Simulation summary

As1 Se2 in #4
functional: Boltzmann equation in r2SCAN+rVV10
relative coherence contribution to the lattice thermal conductivity at 300 K (BTE, r2SCAN): 7.99 %
highest-to-lowest directional ratio of lattice thermal conductivity κl at 300 K obtained by solving the BTE with r2SCAN force constants: 1.92
lattice thermal conductivity along the least conductive direction at 300 K (BTE, r2SCAN): 0.73 W/mK
r2SCAN BTE mode-averaged phonon linewidth normalized by frequency at 300 K: 1.49 %
directionally averaged lattice thermal conductivity κL at 300 K from the r2SCAN phonon BTE: 1.05 W/mK

Os3 Re1 in #221
functional: r²SCAN
compression modulus: 416 GPa

Ir5 Sn7 in #118, wavelength: 633, thickness: 10
functional: r²SCAN
lowest plasma energy ħω_p over all polarisations: 1.48 eV
ωp,mid/ωp,max (principal values): 1
optical reflectivity at a wavelength of 633 nm: 48 %
localised surface plasmon Q factor (−ε1/ε2) for 633 nm light: 0.00
lightness L*: 75
a* value: 1

MnPd3O6 in P2/m
functional: r2SCAN+U
shear modulus G: 74 GPa
Young's modulus: 197 GPa

Ti5Re4Al in P4/m, spin-orbit: if heavy
functional: Ziman's formula (on r2SCAN's electron-phonon coupling, with PBEsol's spin-orbit correction)
relative increase in electron-phonon resistivity with temperature at 300 K in r²SCAN (spin-orbit correction included, if any): 0.387 % per K

Bi5 Hg2 In1 in #8, (100) face
functional: r2SCAN+rVV10
specific surface energy: 0.5 J m⁻²

YAP (YAlO3)
functional: r2SCAN0
high-frequency dielectric constant: 3.56
lowest optical phonon frequency ω_opt(Γ): 134 cm⁻¹
highest zone-centre phonon wavenumber with the longitudinal-optical (LO) correction: 794 cm⁻¹
experiment: electronic permittivity = 3.625 (orthorhombic distorted perovskite (Pbnm), single crystal, along b, 300 K, spectroscopic ellipsometry)

cohenite (Fe3C), (101) face
functional: r²SCAN
specific surface energy: 2.3 J m⁻²

Ba1 O7 Sr1 Ta2 in #71
functional: r²SCAN
magnetic moment: 0.0 Bohr magnetons per atom

Hg4BeSe5 in I-4
functional: Boltzmann equation in r2SCAN+rVV10
mode-averaged phonon linewidth normalized by frequency at 300 K in r2SCAN with van der Waals corrections: 12.0 %

Pd6 Zn1 Zr1 in #123, (100) face
functional: r²SCAN
work function φ: 4.7 eV

P2 Sc3 in #62
functional: r2SCAN+rVV10, for the best-conducting or the mean polarisation
remark: above a zero of ε1 at 0.50 eV that is too damped to count
lowest plasmon energy ħω_p (highest-conductivity or averaged polarization): 17.06 eV

CuAl2Se3I in P1
functional: HSE06
E_form: -0.8 eV per atom

ordered GaSe0.75S0.25 in #186
functional: AMSET without the carriers' screening of phonons (r2SCAN's bands fitted to HSE06's, with spin-orbit coupling)
polar optical phonon (POP) fraction of intrinsic electron scattering at 900 K: 86 %
n-type power factor anisotropy at 900 K (AMSET, best-axis peak over worst-axis value at the same doping): 6.0
maximum n-type power factor along the best axis at 900 K (AMSET): 41.2 μW/(cm K²)
σ (AMSET, ne = 10¹⁹ cm⁻³, T = 900 K): 32 S/cm
μn from AMSET at 900 K and 10¹⁹ electrons/cm³: 20 cm² V⁻¹ s⁻¹

S1 Sc2 in #164
functional: r²SCAN
density: 3.26 g/cm3
formation energy with respect to competing phases: 17 meV per atom
atomization energy per atom: 5.07 eV per atom
electronic DOS g(EF): 0.56 per eV per atom

Ge1 Sb3 Zr5 in #193
functional: r²SCAN
RMS Fermi velocity vF,rms: 3.58 10⁵ m/s
a-axis plasma frequency: 2.44 eV
ωp (E ∥ b): 2.44 eV
Drude plasma frequency for E ∥ c: 3.27 eV

Mg1 S4 Sm2 in #227
functional: r2SCAN+rVV10
volume: 26 Å^3/atom

Ga2SeS in Pnma
functional: r2SCAN+rVV10
calculated band gap: 1.7 eV

Ba10 O3 Sb4 in #139, temperature: 300
functional: self-consistent phonons (a learned potential corrected by r2SCAN, on DFT's structure as the potential relaxed it when warm)
minimum T with no imaginary phonon modes (SCPH + r²SCAN-corrected MLIP): 0.0 K
SCPH anharmonicity σ at T = 300 K excluding zero-point fluctuations (interatomic potential corrected to the r2SCAN level): 0.28

AlCrO3 in R-3, temperature: 300
functional: Boltzmann equation in the hybrid HSE06
remark: without scattering by spins
κl,avg (HSE06, T = 300 K): 33.01 W/mK
lattice thermal conductivity along the least conductive direction at 300 K (BTE, HSE06): 32.46 W/mK
κL anisotropy (max/min) at 300 K from the HSE06 phonon BTE: 1.05

YbNi4Cd in F-43m, (110) surface
functional: r²SCAN
work function φ: 4.0 eV

ZnAl2GeN4 in I-42m
functional: strained cells' levels (r2SCAN, without spin-orbit coupling)
conduction-band deformation potential: 6.1 eV

CaBi2O6 in P-31m
functional: r²SCAN
volume: 15 Å^3/atom

tetragonal zircon BiVO4, (301) face
functional: r²SCAN
specific surface energy: 0.5 J m⁻²